Simulation summary

Calculations on rhombohedral PdFeO2 (R-3m, rhombohedral) with HSE06 (remark: doubtful: the result may owe much to the strain of another method's geometry) yield a highest spin moment of any atom of 1.061 μ_B. With HSE06, we obtain for rhombohedral NbSnPtSe6 (R3, rhombohedral) a density of states within about 0.2 eV of the Fermi energy of 0.292 states/eV per atom. With r2SCAN, we obtain for tetragonal MnSnGe (I4mm, tetragonal) an avg. NN distance rNN of 2.676 Å, a cell length a of 3.366 Å, a c-axis length of 10.17 Å and an average Sn-site bond length (10 nearest neighbors) of 3.129 Å. Calculations on trigonal Sn3PtS3Se5 (P3m1, trigonal) with rev-vdW-DF2 yield an E_form of -0.39 eV atom⁻¹. Calculations on Ti6ZnBi2 (P-62m) with SevenNet-0 (machine-learned potential) (remark: without LO-TO splitting) yield a maximum zone-center phonon frequency (no LO-TO splitting) of 269 1/cm. With RPA@r²SCAN, we obtain for tetragonal Ni2InBi (P4mm, tetragonal) (remark: doubtful: it includes the strain energy of another functional's geometry) an E_form of 0.10 eV atom⁻¹. With r2SCAN, we obtain for orthorhombic KAlO2 an ε(0) of 7.5. Calculations on cubic TbPtP (F-43m, cubic) with BEEF-vdW (remark: without LO-TO splitting) yield a maximum zone-center phonon frequency (no LO-TO splitting) of 171 1/cm. With vdW-DF2, we obtain for rhombohedral In5AsSb4 (R-3m, rhombohedral) (at 6 GPa) a density of states within about 0.2 eV of the Fermi energy of 0.598 states/eV per atom. Calculations on SrCF (C2/m) (-4.5% biaxial strain in the (001) plane) with r2SCAN yield an atomic volume of 16.8 A^3/atom. Calculations on tetragonal LaZnAl2Sn (I4mm, tetragonal) with PBEsol yield a density of states within about 0.2 eV of the Fermi energy of 0.519 states/eV per atom. Calculations on monoclinic SnSO3 (P21/m, monoclinic) (on the lattice of PbSO3) with HSE06@PBE yield a calculated energy gap of 3.78 eV. Calculations on TeSeO4 (Ima2) (-1.5% biaxial strain in the (100) plane) with mTASK yield a calculated minimum direct energy gap of 4.168 eV. With LDA, we obtain for cubic LiTiRhSn (F-43m, cubic) a VRH shear modulus G of 69.25 GPa, an isotropic Young's modulus in the Voigt–Reuss–Hill (VRH) scheme of 180.3 GPa, a C11 of 208.9 GPa, a C12 of 122.8 GPa and a C44 of 95.21 GPa. Calculations on rhombohedral TlRbSn2O3 (R-3m, rhombohedral) with PBEsol yield an atomic volume of 22.0 A^3/atom. Calculations on chalcopyrite MgSiP2 (-1.5% uniaxial strain along [110]) with r2SCAN yield a calculated energy gap of 1.69 eV. In experiments on unstrained MgSiP2 (I-42d), the band gap is 2.2 eV. With PBEsol, we obtain for Sc2InS (P63/mmc) an E_form of -1.26 eV atom⁻¹. With HSE06, we obtain for SrAg2SeTe (P3m1) (-1.5% biaxial strain in the (10-10) plane) a calculated minimum direct energy gap of 1.199 eV, a strain-induced change in total energy of 2.991 meV/atom and an average in-plane stress (tensile positive) of -1.176 GPa. With r2SCAN, we obtain for K2PbBr6 (I4/m) an E_form of -1.35 eV atom⁻¹. With HSE06, we obtain for monoclinic Cu3AgZn2Si2S8 (C2, monoclinic) a ρ of 4.058 g/cm3, an avg. NN distance rNN of 2.225 Å, a cell length a of 7.466 Å, a unit cell dimension b of 10.88 Å, a c-axis length of 7.474 Å and a cell angle beta (conventional cell) of 90.01 deg. With PBEsol, we obtain for orthorhombic ScNiC2 (Amm2, orthorhombic) an atomic volume of 10.4 A^3/atom. Calculations on trigonal TaNbN2 (P-3m1, trigonal) with MACE-MPA-0 (machine-learned potential) yield a lowest ω_opt(Γ) (< 0 if imaginary) of 61.36 1/cm. Calculations on monoclinic Ni5AgCu4Sn2 (Cm, monoclinic) with r2SCAN yield an atomic volume of 12.9 A^3/atom. Calculations on monoclinic MgSnSi2O7 (C2, monoclinic) with PBEsol yield a strong-absorption edge at α = 10 × 10⁴ cm⁻¹ of 4.820 eV, a R(589 nm) of 8.822 %, a n at 589 nm of 1.845, an imaginary part of the refractive index at 589 nm of 0.000, a n at 193 nm of 1.826 and an imaginary part of the refractive index at 193 nm of 0.323. With optB88-vdW, we obtain for orthorhombic Cs2Na2ZrSe4 (C222, orthorhombic) an atomic volume of 36.2 A^3/atom. With HSE06, we obtain for LaIrPd (Imma) (+4.5% biaxial strain in the (001) plane, other dimensions held) a calculated energy gap of 0.00 eV. Calculations on tetragonal Ba3LaAg4 (P4/mmm, tetragonal) with r2SCAN yield an atomic volume of 32.2 A^3/atom. With SCAN+rVV10, we obtain for rhombohedral CaMnCl6 (R-3, rhombohedral) a highest spin moment of any atom of 2.897 μ_B. Calculations on beta-CoGa (+3.6% uniaxial strain along [001]) with PBEsol yield a density of states within about 0.2 eV of the Fermi energy of 0.549 states/eV per atom, an average electron speed at the Fermi level of 3.126 10⁵ m/s, a strain-induced change in total energy of 2.027 meV/atom and a uniaxial stress (tension positive) of 1.817 GPa. Calculations on GdIn2 (P6/mmm) with LDA (VWN) yield a magnetic moment of 2.37 Bohr magnetons per atom. Calculations on rhombohedral Ni6Se (R-3m, rhombohedral) with r2SCAN yield a density of states within about 0.2 eV of the Fermi energy of 1.054 states/eV per atom. Calculations on tetragonal RhCo2Ni9 (P4/mmm, tetragonal) with PBEsol yield an atomic volume of 10.7 A^3/atom.